Computed values

Q: What does PBE give for a 2D sheet of MnCl3 (P3212, no. 153) (1 layer) (remark: not the ground state)?
A: The total magnetic moment per atom is 1.0 μB/atom.

Q: What does PET-OMat-S (machine-learned potential) give for a neutral Al vacancy (site 2 of 2) in GaAl2N3 (P63mc) (48-atom cell, from the pure elements)?
A: The formation enthalpy is 8.7 eV.

Task: estimate the MACE-MPA-0 (machine-learned potential) result for HfZr2TiSi4 (Pm, no. 6).
Answer: G_VRH 101.4 GPa, polycrystalline Young's modulus (Hill) 249.0 GPa and Poisson's ratio (Hill) 0.228

Q: What does PBEsol give for BaSrMn2O6 (P-6m2, no. 187) (remark: not the ground state)?
A: The calculated VBM–CBM gap is 0.0 eV.

Task: estimate the PBEsol result for the (11-20) surface of AgCu2Sn (P-6m2) (4.1 Å film).
Answer: mean density of states in a window of roughly ±0.2 eV centred on E_F 0.360 states/eV per atom

Q: What does SevenNet-0+D3(BJ) (machine-learned potential) give for the neutral Se vacancy (3-fold site) in HAlSe2 (Pnma, no. 62) (32-atom cell, from the pure elements)?
A: The formation enthalpy is 1.6 eV.

Task: estimate the PBEsol result for a neutral Ag vacancy in CuAgIn2S4 (P-4m2) (32-atom cell).
Answer: mean radial shift ⟨Δr⟩ of the defect's first neighbours (negative if inward) -0.161 Å and largest host-atom relaxation distance 0.166 Å

Task: estimate the PBEsol+D3 result for HgMg2SeTe2(100) (Imm2, no. 44) (9.0 Å film).
Answer: conduction band minimum below the vacuum level 3.8 eV

Task: estimate the BLYP result for HfSiO4(010) (Cmmm, no. 65) (13.0 Å film).
Answer: calculated direct band gap 1.552 eV

Task: estimate the SevenNet-l3i5 (machine-learned potential) result for a Hf substitutional on Y (site 1 of 3) in YScN2 (P3m1, no. 156) (1 in 9).
Answer: energy of substitution -1.0 eV

Q: What does PBEsol give for ScTiB4 (Immm, no. 71)?
A: The mean density of states in a window of roughly ±0.4 eV centred on E_F is 0.230 states/eV per atom.

Task: estimate the r²SCAN result for Ru4Ge3Si (R3, no. 146).
Answer: cell length a 6.849 Å and length of lattice vector c 8.276 Å

Q: What does PBEsol give for Al5P2As3 (I-4m2)?
A: The formation energy per atom is -0.5 eV/atom.

Q: What does r²SCAN give for PbGe3 (P3m1, no. 156)?
A: The mean density of states in a window of roughly ±0.2 eV centred on E_F is 0.117 states/eV per atom.

Task: estimate the PBE result for a neutral O interstitial in CaGa2GeTe (P63mc) (30-atom cell).
Answer: mean density of states in a window of roughly ±0.4 eV centred on E_F 0.100 states/eV per atom

Q: What does PBEsol give for a thin (101)-oriented layer of Ni2TlS2 (about 7 Å thick, with Se for the outermost S)?
A: The vacuum work function is 4.4 eV.

Measurements on Mg0.25Zn0.75O (alloy, wurtzite, P63mc) find a band gap of 3.8 eV (film, 300 K, optical absorption).
Task: estimate the PBE+rVV10L result for a F substitutional on O (site 1 of 4) in MgZn3O4 (Cm, no. 8) (under -2.4% of biaxial strain in the (11-20) plane, 1 in 16).
Answer: calculated largest E_g near the Fermi energy 0.892 eV and calculated highest occupied to lowest unoccupied eigenvalue gap 0.000 eV

Task: estimate the PW91 result for the (11-20) surface of TaCrC2 (P-6m2) (7.2 Å film) (remark: doubtful).
Answer: vacuum work function 3.6 eV

Q: What does PBE give for MnNi2Ge2(001) (Cmcm, no. 63) (14.9 Å film)?
A: The calculated VBM–CBM gap is 0.0 eV.

Task: estimate the HSE06@PBE result for a 2D sheet of SnSSe (C2/m, no. 12) (2 layers).
Answer: calculated direct band gap 1.509 eV

Task: estimate the HSE06@PBE result for fluorite-type SrCl2(111) (Fm-3m, no. 225) (12.0 Å film).
Answer: conduction band minimum below the vacuum level 1.6 eV

Q: What does PET-OMAD-S (machine-learned potential) give for Nb3BC (Pmc21, no. 26)?
A: The G_VRH is 155.4 GPa, the polycrystalline Young's modulus (Hill) is 384.2 GPa, the highest Γ-point phonon frequency of the simulation cell is 559.5 cm-1, the ΔH_mix relative to Nb3B2 (P4/mbm) and Nb3C2 (P4/mbm) is -20.92 meV atom⁻¹, the Poisson's ratio (Hill) is 0.236 and the polycrystalline longitudinal sound velocity is 7.335 km s⁻¹.

Q: What does PET-MAD-S 1.6 (machine-learned potential) give for B2NP(11-20) (R3m, no. 160) (7.3 Å film)?
A: The surface energy σ is 0.6 J/m2.

Task: estimate the PBEsol result for Mg4Ni3 (C2/m).
Answer: mean density of states in a window of roughly ±0.2 eV centred on E_F 0.626 states/eV per atom